Computed values

[PBEsol+SOC] Hf1 Ru1, (110)-oriented film, about 11 Å thick: calculated band gap = 0.00 eV
[PBE] Mg1 O1 (001) [Fm-3m, no. 225], 17.0 Å film: calculated band gap = 3.63 eV; vs experiment: bulk Mg1 O1 (Fm-3m): band gap 7.7 eV (direct, optical)
[HSE06@PBE] ordered W0.5Mo0.5Se1.5Te0.5 [Pmn21, no. 31]: calculated band gap = 1.12 eV
[LDA] C2 W1 Zr1 (11-20) [P-6m2, no. 187], 4.6 Å film: calculated band gap = 0.00 eV
[PBEsol] TaInSe2 [P-6m2]: calculated band gap = 0.00 eV
[PBE] ZrTiSi2O8 [P3]: calculated band gap = 4.12 eV
[LDA] C3 Nb1 Ta2 (001) [Immm, no. 71], 9.4 Å film: calculated band gap = 0.00 eV
[PBE] Cu1 Na1 S4 Y2 [Cmcm, no. 63]: calculated band gap = 0.91 eV
[revTPSS] Cs1 K1 Se1 (110) [F-43m, no. 216], 11.3 Å film: calculated band gap = 1.99 eV
[HSE06@PBE] orthorhombic GeS [Pnma, no. 62], 2D slab, 3 layers: calculated band gap = 1.95 eV; vs experiment: GeS (Pnma): band gap 1.6 eV (nanostructure, 60 layers, absorption edge)
[PBE+D3(BJ)] Nb1 Te4 W1 [Cm, no. 8], 2D slab, 4 layers: calculated band gap = 0.00 eV
[rev-vdW-DF2] Ba2 La1 O6 Sb1 [C2/m, no. 12]: calculated band gap = 3.96 eV